DFT results

r²SCAN gives Lu8O8H7F (space group #160) (P = 15 GPa) a volume of 10.7 Å³ per atom.
PET-OMat-S (machine-learned potential) gives HfAlN (space group #129) a volume of 13.1 Å³ per atom.
GGA-PBEsol predicts that Rh6MnCuGa8 (space group #139) has a volume of 13.4 Å³ per atom.
PBEsol+D3(BJ) predicts that carbon dioxide (space group #136) has a volume of 14.7 Å³ per atom. Experimentally, CO2 (Pa-3) has a volume of 14.82 Å³/atom (150 K, diffraction).
LDA gives Mn2FeSn3 (space group #65) a volume of 17.0 Å³ per atom.
vdW-DF-C09 predicts that H2MnO2 (space group #12) (under biaxial strain of -3% in the (001) plane) has a volume of 8.0 Å³ per atom. As measured, unstrained H2MnO2 (P-3m1) has a volume of 8.20 Å³/atom (300 K, diffraction).
GGA-PBEsol gives L10 FeNi (space group P4/mmm) (at 4 GPa) a volume of 10.5 Å³ per atom. As measured, FeNi (P4/mmm) at ambient pressure has a volume of 11.49 Å³/atom (diffraction).
GGA-PBEsol predicts that CaMg5As4 (space group #164) has a volume of 22.0 Å³ per atom.
HSE predicts that BeMg3S2Te2 (space group #160) has a volume of 25.1 Å³ per atom.
PET-OMAD-S+D3(BJ) (machine-learned potential) predicts that Ga7As5Sb2 (space group #160) has a volume of 23.5 Å³ per atom.
r²SCAN gives Lu3CoO (space group #167) a volume of 17.9 Å³ per atom.
PBEsol+D3(BJ) gives NaSb3O4Br2 (space group Amm2) a volume of 16.9 Å³ per atom.
PET-MAD-S 1.6 (machine-learned potential) predicts that KBiSn2O6 (space group #146) has a volume of 13.5 Å³ per atom.
rigid-ion Morse (force field) gives Ba3Sn2O7 (space group #65) (under biaxial strain of -1.6% in the (100) plane) (remark: doubtful: it relaxed to a cell whose proportions differ from the given one's by over 8%) a volume of 14.7 Å³ per atom.
GGA-PBEsol predicts that MgSrCaFeO6 (space group #216) has a volume of 12.4 Å³ per atom.
MACE-MPA-0 (machine-learned potential) gives CrFe3N4 (space group Pc) a volume of 9.5 Å³ per atom.
r²SCAN+D3(BJ) predicts that C26H12F2N2O4 (space group P21/c) (at 1 GPa) has a volume of 9.4 Å³ per atom. Measurements on C26H12F2N2O4 (P21/c) at ambient pressure find a volume of 10.64 Å³/atom (295 K, diffraction).
r²SCAN gives Y5Cu4Ga (space group #123) (P = 1 GPa) a volume of 20.9 Å³ per atom.
r²SCAN gives HfZrNb2O8 (space group Cm) a volume of 13.2 Å³ per atom.
PET-MAD-S 1.6 (machine-learned potential) gives β-Mn-type Mo3Al2C (uniaxially strained by +1.6% along [111]) a volume of 13.5 Å³ per atom.
GGA-PBEsol gives Nb3CoNi2Si3 (space group #156) (under biaxial strain of +1% in the (0001) plane) a volume of 14.9 Å³ per atom.
GGA-PBEsol gives dibarium trisilicate (space group #4) (under biaxial strain of -0.75% in the (001) plane) a volume of 15.3 Å³ per atom. In experiments on unstrained Ba2Si3O8 (P21), the volume is 15.67 Å³/atom (diffraction).
SevenNet-0 (machine-learned potential) predicts that copper(II) oxide (space group #160) (under biaxial strain of +0.8% in the (0001) plane) has a volume of 11.7 Å³ per atom. As measured, unstrained CuO (C2/c) has a volume of 10.11 Å³/atom (diffraction).
HSE gives Al5N3PAs (space group #44) a volume of 14.0 Å³ per atom.
r²SCAN+D3(BJ) gives arsenic monosulfide (space group #216) a volume of 25.4 Å³ per atom. Measurements on AsS (P21/c) find a volume of 24.99 Å³/atom (293 K, diffraction).
LDA gives AgAlTiSe4 (space group #82) a volume of 24.0 Å³ per atom.
GGA-PBEsol predicts that Ge2SnSSe2 (space group C2) (C2 order with 56% unlike pairs) (remark: doubtful: it relaxed to a cell whose proportions differ from the given one's by over 8%) has a volume of 22.6 Å³ per atom.
GGA-PBEsol gives NiPdIn2 (space group #25) (under biaxial strain of +1% in the (001) plane) a volume of 16.2 Å³ per atom.
r²SCAN predicts that AuMnZrS4 (space group #74) has a volume of 20.6 Å³ per atom.
PET-OMAD-S (machine-learned potential) gives In5C3N (space group #186) (under biaxial strain of +1.5% in the (10-10) plane) a volume of 17.0 Å³ per atom.
r²SCAN predicts that hexagonal-diamond Ge (space group P63/mmc) has a volume of 22.8 Å³ per atom. Measurements on Ge (Fd-3m) find a volume of 22.64 Å³/atom (298 K, diffraction).
SevenNet-0 (machine-learned potential) gives SrMoF6 (space group R-3m) a volume of 14.3 Å³ per atom.